{"compound": "rhombohedral Zr5C2As3", "space_group": "R-3m", "method": "LDA", "formation energy [eV/atom]": -1.03}
{"compound": "hexagonal gallium monosulfide", "method": "PBE+D3(BJ)", "formation energy [eV/atom]": -0.74, "experiment": "formation enthalpy = -210 kJ/mol (298 K)"}
{"compound": "Cd3SnSe3Te", "space_group": "P3m1", "method": "PBEsol+D3(BJ)", "formation energy [eV/atom]": -0.31}
{"compound": "monoclinic HfRuN", "space_group": "Pm", "method": "GGA-PBEsol", "formation energy [eV/atom]": -0.68}
{"compound": "monoclinic CaLaCu4Ge4", "space_group": "C2/m", "method": "PET-OMAD-S (machine-learned potential)", "formation energy [eV/atom]": -0.50}
{"compound": "trigonal ordered MgCl1.5Br0.5", "space_group": "P3m1", "method": "PBE+D3(BJ)", "formation energy [eV/atom]": -1.93}
{"compound": "Tl2LiBiCl6", "space_group": "P4/mmm", "method": "GGA-PBE", "formation energy [eV/atom]": -1.26}
{"compound": "monoclinic ZrPtSb2Br2", "space_group": "Pm", "method": "rev-vdW-DF2", "formation energy [eV/atom]": -0.62}
{"compound": "monoclinic SnZnO2", "space_group": "P2_1/m", "method": "PBE+D3(BJ)", "formation energy [eV/atom]": -1.22}
{"compound": "cubic V4N", "space_group": "Pm-3m", "method": "GGA-PBE", "formation energy [eV/atom]": -0.45}
{"compound": "Mn6IrPt", "space_group": "P-6m2", "method": "vdW-DF-C09", "remark": "doubtful: it includes the strain energy of another functional's geometry", "formation energy [eV/atom]": -0.22}
{"compound": "BSb (boron antimonide)", "system": "atomically thin sheet", "method": "LAK", "formation energy [eV/atom]": 0.82}